{"formula": "trihafnium tetranitride (Hf3N4)", "sg": "P-1", "xc": "DFT (PBEsol)", "calculated minimum vertical gap between the valence and conduction bands [eV]": 0.88, "experiment": "Hf3N4 (I-43d): band gap = 2.05 eV (soft X-ray absorption and emission spectroscopy)"}